DFT results

compound & symmetry & case & expt. & functional & remark & result \\
\hline
BaSrTiZrO6 & F-43m & on the lattice of BaSrHfZrO6 & - & PBEsol & - & mean distance to the nearest neighbour 2.209 Å; mean distance from the Ti site to its 6 nearest neighbours 2.014 Å \\
BiAs & P63mc & - & - & r2SCAN+D3(BJ) & doubtful: it includes the strain energy of another functional's geometry & energy relative to the R3m structure 178.4 meV/atom \\
Co$_3$RuSi$_4$ & R3 & +0.5% uniaxial strain parallel to [1$\bar{1}$00] & - & revPBE & - & calculated band gap 0.00 eV \\
ordered Sn$_{0.5}$Ge$_{0.5}$Sb$_2$Te$_4$ & - & isolated sheet, -1.6% in-plane uniaxial strain perpendicular to the shortest lattice vector & - & PBE & doubtful & ionization potential 5.03 eV \\
FePt$_3$ & C2/m & - & FePt3 (disordered, Fm-3m): saturation moment per atom = 1 μB (disordered by plastic deformation, 24.9 at.% Fe) & WC & not the ground state & net magnetic moment 0.93 μB per atom \\
diruthenium phosphide (Ru$_2$P) & Pnma & ε$_{biax}$ = -0.5% in the (001) plane & Ru2P (Pnma): a = 5.902, b = 3.859, c = 6.896 Å (diffraction, on the paper's own axes); unstrained Ru2P (Pnma): density = 9.855 g/cm³ (x-ray) & PBEsol & - & lattice constant a 5.796 Å; lattice constant b 3.817 Å; lattice constant c 6.970 Å; density 10.04 g/cm³; mean distance to the nearest neighbour 2.275 Å; shortest distance from Ru to its first shell of neighbours 2.261 Å \\
HfZr3Si4 & Pmmm & on the lattice of HfTi3Si4 & - & PBEsol & - & density of states within about 0.2 eV of the Fermi level 0.371 states/eV per atom \\
Ta$_3$Ba$_2$NaO$_{10}$ & P4/mmm & - & - & SevenNet-l3i5+D3(BJ) (machine-learned potential) & doubtful: the cell is unstable against strain in DFT & elastic constant C11 272.7 GPa; elastic constant C12 42.19 GPa; elastic constant C13 69.49 GPa; elastic constant C33 98.09 GPa; elastic constant C44 -440.7 GPa \\
Ti$_2$HfBa$_3$O$_9$ & P4/mmm & pressure: 3 GPa & - & PBEsol & - & change in volume -1.628 % \\
ordered Sn$_{0.5}$Ge$_{0.5}$ & P6$_3$mc & - & - & PET-OMat-S (machine-learned potential) & - & volume 30.1 Å³ per atom \\
indium(II) sulfide (InS) & Fm$\bar{3}$m & - & InS (Pnnm): formation enthalpy = -33.6 kcal/mol (298 K, combustion calorimetry) & LDA & doubtful: it includes the strain energy of another functional's geometry & formation energy -0.53 eV per atom \\
aluminium tantalate (AlTaO$_4$) & P$\bar{4}$m2 & - & AlTaO4 (C2/m): volume = 11.73 Å³/atom (diffraction) & r2SCAN & - & volume 9.8 Å³ per atom \\
WSSe & R3m & - & - & PBE+D3(BJ) & - & volume 18.5 Å³ per atom \\
ordered In$_{0.25}$Ga$_{0.75}$Se$_{0.75}$S$_{0.25}$ & P3m1 & - & - & r2SCAN+rVV10 & - & mean electron effective mass 0.15 electron masses \\
ordered Sr$_{0.5}$Ba$_{0.5}$RuO$_3$ & Fm$\bar{3}$m & - & - & PET-OMat-S (machine-learned potential) & - & volume 12.9 Å³ per atom \\
SnWS$_4$ & P$\bar{6}$m2 & - & - & vdW-DF-cx & - & volume 19.6 Å³ per atom \\